Sn3As2 (R-3m) by r²SCAN+rVV10 => total magnetic moment per atom 0.00 μ_B/atom
Os5Si4(10-14) surface (R-3m) by DFT (r2SCAN) => surface energy σ 1.91 J m-2
LiNb2O5 (Cmcm) by DFT (r2SCAN) => compression modulus 133 GPa
GaBH4 (F-43m) by r²SCAN+rVV10 => compression modulus 21 GPa
CuAg5Zn4Al2 (Pmm2) by DFT (PBEsol) => atomic volume 15.0 Å3/atom
Fe2Pt4Si (P4/mmm) by DFT (r2SCAN) => G 91 GPa, Young's modulus E 239 GPa
Hf2N2Po (P21/c) by DFT (r2SCAN) => atomic volume 19.0 Å3/atom
KTi2As2O (P4/mmm) by DFT (r2SCAN) => atomic volume 20.2 Å3/atom
Li2Cd2ZnSiS6 (Cm) by a learned potential, on a structure that the potential relaxed and DFT didn't => equilibrium volume V0 from ML force field relaxation only (no DFT relaxation) 21.23 Å3/atom, MLIP formation energy (MLIP-relaxed structure, no DFT relaxation) -1.049 eV per atom, MLP-predicted formation energy with respect to competing phases for a structure relaxed by the MLP only, without DFT 33 meV per atom
SnTe (Pnma) by r²SCAN+rVV10 => compression modulus 25 GPa [expt.: SnTe (Fm-3m): bulk modulus = 37.8 GPa (isotropic average of measured elastic constants)]
alpha-AgSO4 (C2/c) by DFT (r2SCAN) => E_form -1.01 eV per atom
Mg4HfSn4GeF30 (P-1) by DFT (r2SCAN) => compression modulus 20 GPa